Simulation summary

r²SCAN gives HgPt2S3 [P-3m1] a bulk modulus K of 70 GPa.
r²SCAN predicts that monoclinic GaNbO₄ [C2/m, No. 12] has a bulk modulus K of 188 GPa.
Experimentally, Bi2O3 (alpha, monoclinic, P21/c) has a bulk modulus of 85.4 GPa (powder, 300 K, high-pressure synchrotron XRD). r²SCAN+rVV10 gives ε-Bi2O3 [Pccn] a bulk modulus K of 36 GPa.
r²SCAN gives CsNa3Th2F12 [R3] a bulk modulus K of 22 GPa.
r²SCAN predicts that tetragonal HgCdB₄O₈ [P4̄, No. 81] has a bulk modulus K of 192 GPa.
r²SCAN predicts that hexagonal CaAuSi [P6̄m2, No. 187] (spin-unpolarized) has a bulk modulus K of 69 GPa.
GGA-PBE predicts that hexagonal CaTaB₄ [P6/mmm, No. 191] has a bulk modulus K of 191 GPa.
r²SCAN predicts that Zr2Pd3ZnIn2 [R3m] has a bulk modulus K of 138 GPa.
r²SCAN predicts that cubic LaAuSn [F4̄3m, No. 216] has a bulk modulus K of 75 GPa.
r²SCAN gives hexagonal Hf₃NiCu₂Ga₃ [P6̄2m, No. 189] a bulk modulus K of 152 GPa.
r²SCAN predicts that Pr2Al5Si [Amm2] has a bulk modulus K of 72 GPa.
r²SCAN+rVV10 predicts that Cs₂AgBiCl₆ double perovskite [Fm3̄m, No. 225] has a bulk modulus K of 32 GPa.
r²SCAN predicts that CeBeN2 [Cmcm] has a bulk modulus K of 187 GPa.
r²SCAN gives tetragonal PrAlSi [I4₁md, No. 109] a bulk modulus K of 87 GPa.
r²SCAN+rVV10 gives trigonal ordered Cs₁.₅Rb₀.₅O [P3̄m1, No. 164] a bulk modulus K of 12 GPa.
r²SCAN gives V3Ni3BeSi2 [P-62m] a bulk modulus K of 181 GPa.